First-principles data

- CrRh2 [P-62m], (10-10) surface, 6.1 Å film: MACE-MPA-0 (machine-learned potential) surface formation energy 2.04 J m-2
- orthorhombic TaMo₂ReSe₈ [No. 25]: HISS maximum atom-resolved spin moment 0.654 Bohr magnetons
- tetragonal Mg₂Pt₉Sn [No. 123], neutral V_Pt defect (site 1 of 4), 24-atom supercell, elemental reference states: DFT-PBEsol formation energy E_f 1.06 eV
- monoclinic Au₂Ag₇Ga₂(010) surface [No. 12], film thickness 8.0 Å: DFT-PBEsol surface formation energy 1.22 J m-2
- GaN, Au_Ga defect, Au doping level: 25%: DFT-PBEsol calculated E_LUMO − E_HOMO 0.000 eV
- rock-salt BaO [No. 225], Ce_Ba defect, Ce doping level: 12.5%: r2SCAN+SOC (remark: doubtful: the moment doesn't fit the electron count, so bands are partly filled on this k-mesh) calculated widest gap in the density of states around EF 1.760 eV, calculated E_LUMO − E_HOMO 0.000 eV [measured: undoped BaO (Fm-3m): band gap 3.95 eV]
- trigonal BeZn₂SeTe₂(112̄0) surface [No. 156], film thickness 8.2 Å: DFT-r2SCAN E_vac − E_VBM 5.71 eV
- trigonal Ti₅V₇(101̄0) surface [No. 164], film thickness 4.3 Å: DFT-HSE06 vacuum work function 4.02 eV